Calculated properties

## Mg2SeTe (I-42d), (110) surface, 13.1 Å film
HISS results
remark: doubtful: it includes the strain energy of another functional's geometry
surface energy γ: 0.4 J m-2

## Ca₂Ni₃GaSi₄ (C222), Pd atom occupying a Ni lattice site (Pd(Ni)) (4-fold site), 1-in-9 replacement
hybrid DFT (HSE06) results
near-Fermi-level density of states (DOS, window half-width ≈ 0.4 eV): 0.291 states/eV per atom

## Sc5HfN6 (C2/m), (010) surface, 14.2 Å film
hybrid DFT (HSE06) results
calculated band-gap energy: 0.0 eV

## MnFe₃ (P4/mmm), (110) facet, 5.9 Å thick layer
PBEsol+DMFT results
largest screened d-shell local moment in the paramagnetic phase: 2.898 μ_B
maximum short-time (τ = 0) d-shell moment: 3.261 μ_B

## PdTl₂Br₂Cl₄ (I4/mmm), (101) facet, 11.3 Å thick layer
mTASK results
ionization potential (IP): 7.1 eV

## Fe15GaAl4 (P4/mmm), Os substituting for Fe (site 3 of 6), 6.67% Os
hybrid DFT (HSE06) results
near-Fermi-level density of states (DOS, window half-width ≈ 0.4 eV): 0.367 states/eV per atom
spin polarisation near the Fermi level: -30.13 %
net magnetic moment of the simulation cell (spin only): 39.45 μ_B
maximum local spin moment: 3.125 μ_B

## AuCuZn₂ (Pmmn), (100) facet, 8.8 Å thick layer
r2SCAN+D3(BJ)-ATM results
remark: doubtful
near-Fermi-level density of states (DOS, window half-width ≈ 0.2 eV): 0.375 states/eV per atom

## RuIr₂Co (P4/mmm), (110) facet, 5.7 Å thick layer
PBEsol+DMFT results
calculated band-gap energy: 0.0 eV

## Pb₅S₂Se₂Te (Cm), Sn atom occupying a Pb lattice site (Sn(Pb)) (next to 3 S and 3 Se), 1-in-15 replacement
vdW-DF2 results
remark: doubtful: it includes the strain energy of another functional's geometry
substitution energy E_sub: 0.4 eV

## Ca₂PbBr₆, Cl atom occupying a Br lattice site (Cl(Br)) (next to 1 Ca and 2 Pb) in a sheet, 1-in-18 replacement
DFT (PBEsol) results
electron affinity: 3.4 eV

## Gd₃YO₆ (R3̄), Al atom occupying an Y lattice site (Al(Y)) (site 2 of 2), 1-in-4 replacement
HISS results
calculated width of the largest electronic gap close to EF: 6.201 eV
calculated occupied-unoccupied gap: 6.201 eV
net magnetic moment of the simulation cell (spin only): 84 μ_B
maximum local spin moment: 6.923 μ_B

## PdZn₈ (I4/mmm)
DFT (PBEsol) results
near-Fermi-level density of states (DOS, window half-width ≈ 0.2 eV): 0.233 states/eV per atom
G_Hill: 30.67 GPa
Hill-averaged Young's modulus: 84.20 GPa
elastic constant C11: 163.8 GPa
elastic constant C12: 68.50 GPa
elastic constant C13: 96.09 GPa

## Cu3Au-type Pt₃In, Cd atom occupying a Pt lattice site (Cd(Pt)), 1-in-24 replacement
DFT (PBEsol) results
substitution energy E_sub: -0.1 eV

## Al₇P₂As₅ (Imm2), Si atom occupying an As lattice site (Si(As)) (site 3 of 3), 1-in-10 replacement
SevenNet-0+D3(BJ) (machine-learned potential) results
substitution energy E_sub: 1.4 eV

## stannite CuZn2InS4 (I-42m), (100) surface, 13.6 Å film
DFT (PBEsol) results
ionization potential (IP): 5.1 eV

## Pt₄SeS₃O₁₆ (Imm2)
r2SCAN+D3(BJ) results
heat of formation: -0.7 eV atom⁻¹

## Pt₅AgZn₆ (Cmmm), neutral Pt vacancy (V(Pt)) (site 2 of 3), 36-atom host supercell
DFT (r2SCAN) results
average outward relaxation of the first-neighbor shell around the defect: -0.056 Å
displacement d_max of the most displaced host atom: 0.082 Å

## IrCo₂Al, slab cut parallel to the (110) plane, film thickness ~7 Å
SOGGA results
work function: 5.0 eV

## La₆PtZn₅ (Cmmm)
hybrid DFT (HSE06) results
near-Fermi-level density of states (DOS, window half-width ≈ 0.4 eV): 0.659 states/eV per atom

## rock-salt InAs (Fm3̄m)
rMS-RPBEl results
remark: doubtful
near-Fermi-level density of states (DOS, window half-width ≈ 0.4 eV): 0.551 states/eV per atom

## Ti₃Ru (Immm), (010) facet, 4.4 Å thick layer
DFT (PBEsol) results
work function: 4.3 eV

## CuSe₂Cl (P2₁/c)
DFT (LDA) results
calculated minimum direct energy gap: 0.676 eV
experiment: band gap = 1.45 eV

## Ta₆VFe (I4/mmm)
DFT (PBEsol) results
mean atomic volume: 16 Å³ per atom

## Cd5HgSe3Te3 (P3m1), neutral Se vacancy (site 2 of 3), 36-atom cell
hybrid DFT (HSE06) results
calculated width of the largest electronic gap close to EF: 0.686 eV
calculated occupied-unoccupied gap: 0.686 eV

## HfNbNiSi2 (C2/m)
DFT (r2SCAN) results
minimum distance between any two atoms: 2.230 Å

## Rb₂NaRuF₆ (Fm3̄m)
hybrid DFT (HSE06) results
maximum local spin moment: 0.881 μ_B

## LaIrO₄ (P2₁/c)
DFT (r2SCAN) results
heat of formation: -2.0 eV atom⁻¹

## SiTe₂, neutral Te vacancy (V(Te)) (site 2 of 2) in a sheet, 24-atom host supercell
DFT (LDA) results
electron affinity: 3.8 eV

## HfGeO4 (C2/c), Pb substituting for Hf, 1 in 4
DD-RSH-CAM results
calculated width of the largest electronic gap close to EF: 4.439 eV
calculated occupied-unoccupied gap: 4.439 eV

## Ba₂CuAgAs₂ (Amm2)
PET-MAD-S 1.6 (machine-learned potential) results
heat of formation: -0.9 eV atom⁻¹

## RuRh2Pt (I4/mmm), Zn substituting for Pt, 12.5% Zn
r2SCAN+SOC results
near-Fermi-level density of states (DOS, window half-width ≈ 0.4 eV): 1.068 states/eV per atom

## Ti₄Nb₃Pd (Pmmm), neutral Pd antisite on the Nb site (Pd(Nb)) (site 1 of 2), 32-atom host supercell
DFT (r2SCAN) results
near-Fermi-level density of states (DOS, window half-width ≈ 0.4 eV): 1.308 states/eV per atom